{"formula": "Cd4Hg2S3TeSe2", "sg": "Cm", "case": "-3.6% biaxial strain in the (001) plane, other dimensions held", "xc": "HSE06 hybrid DFT", "calculated smallest direct gap [eV]": 0.752}
{"formula": "Al3In2PAs4", "sg": "I-4m2, tetragonal", "case": "[001]–[100] shear strain: +1.2%", "xc": "HSE06 hybrid DFT", "calculated smallest direct gap [eV]": 1.784}
{"formula": "Ga3InN4", "sg": "P3m1, trigonal", "xc": "vdW-DF3-opt1", "calculated smallest direct gap [eV]": 0.606, "experiment": "In0.25Ga0.75N (alloy, wurtzite, P63mc): band gap = 2.71 eV (film, spectroscopic ellipsometry)"}
{"formula": "CsPbBr3", "sg": "I4/mcm", "case": "-0.8% biaxial strain in the (110) plane", "xc": "revM06", "calculated smallest direct gap [eV]": 4.082}
{"formula": "TlHCl", "sg": "I4/mmm", "xc": "DD-r2SCANH", "calculated smallest direct gap [eV]": 5.696}
{"formula": "Ca4SbTe2Cl", "sg": "I4/mmm, tetragonal", "xc": "DFT-LDA", "calculated smallest direct gap [eV]": 0.840}
{"formula": "In2BNP2", "sg": "Cm, monoclinic", "xc": "SCAN+rVV10", "remark": "doubtful: the gap is so narrow that the bands may be crossed or inverted", "calculated smallest direct gap [eV]": 0.183}
{"formula": "Ga5As4Sb", "sg": "Imm2, orthorhombic", "case": "in the unit cell of Al5As4Sb", "xc": "HISS", "calculated smallest direct gap [eV]": 1.266}
{"formula": "AlGaN2", "sg": "Pmc21, orthorhombic", "case": "(001) biaxial strain, ε∥ = -3%, ε⊥ = 0", "xc": "HSE06 hybrid DFT", "calculated smallest direct gap [eV]": 4.811, "energy relative to the unstrained cell [meV/atom]": 34.63, "mean in-plane stress, positive in tension [GPa]": -17.91}
{"formula": "Ba5Se4Te", "sg": "I4/m, tetragonal", "xc": "HSE06 hybrid DFT", "calculated smallest direct gap [eV]": 2.758, "hole mass (harmonic mean over directions) [m_e]": 0.482, "shear modulus (Hill average) [GPa]": 21.35, "Young's modulus (Hill average) [GPa]": 53.49, "elastic constant C11 [GPa]": 74.83, "elastic constant C12 [GPa]": 20.31}
{"formula": "bismuth trioxide", "sg": "R-3c, rhombohedral", "xc": "r2SCAN meta-GGA", "calculated smallest direct gap [eV]": 3.099, "experiment": "Bi2O3 (β, tetragonal, P-421c): band gap = 2.58 eV"}
{"formula": "tetragonal hafnium dioxide", "case": "(100) biaxial strain, ε∥ = +2.4%, ε⊥ = 0", "xc": "rev-vdW-DF2", "calculated smallest direct gap [eV]": 4.620, "experiment": "unstrained HfO2 (monoclinic, P21/c): smallest direct gap = 5.61 eV (powder, 300 K, diffuse reflectance)"}